Simulation summary

DFT-PBEsol gives hexagonal RuMnAs (P-62m) ((0001)-plane biaxial strain: +3%) a net magnetization of 1.36 μ_B/atom. Experimentally, unstrained RuMnAs (Fe2P type, P-62m) has a saturation moment per atom of 1.3 μB. DFT (r2SCAN) predicts that orthorhombic CoFe3B2 (Fmm2) ((010)-plane biaxial strain: +1.6%) has a net magnetization of 1.32 μ_B/atom. PBEsol+U gives hedenbergite (FeCaSi2O6) (ε = -2.25% along [001], all other strain components zero) a net magnetization of 0.40 μ_B/atom. rev-vdW-DF2 predicts that MoVS4 (P-6m2) (+2% biaxial strain in the (0001) plane) has a net magnetization of 0.13 μ_B/atom. DFT (LDA) predicts that hexagonal Co3Ti3Ge2Si (P-62m) has a net magnetization of 0.04 μ_B/atom. revPBE predicts that orthorhombic Fe3C (Pnma) (-2.4% equibiaxial strain in (001), other strain components zero) has a net magnetization of 1.28 μ_B/atom. Experimentally, unstrained Fe3C (cementite, Pnma) has a saturation moment per atom of 1.2 μB (291 K, average per Fe atom at 18 C). PBE+U predicts that tetragonal Ni4GdMg8 (I4/mmm) has a net magnetization of 0.58 μ_B/atom. DFT-PBEsol predicts that Cr2VAs2I2 (C2/m) has a net magnetization of 1.26 μ_B/atom. DFT (LDA) predicts that Hf4VCN4 (R3m) has a net magnetization of 0.00 μ_B/atom. WC predicts that cubic CoFe (Pm-3m) (keeping the FePd lattice) has a net magnetization of 2.39 μ_B/atom. Measurements on unstrained CoFe (ordered CsCl type, Pm-3m) find a saturation moment per atom of 2.5 μB (298 K, atomically ordered, approximate value). revTPSS gives monoclinic NiCoFe (P2/m) (uniaxially strained by +1.6% along [001]) a net magnetization of 1.70 μ_B/atom. In experiments on unstrained Fe0.3333Co0.3333Ni0.3333 (alloy, Fm-3m), the saturation moment per atom is 1.7 μB (5 K, SQUID magnetometry). DFT-PBEsol gives orthorhombic Mn2LiAgO4 (Pmm2) (keeping the NaLiMn2O4 lattice) a net magnetization of 1.00 μ_B/atom.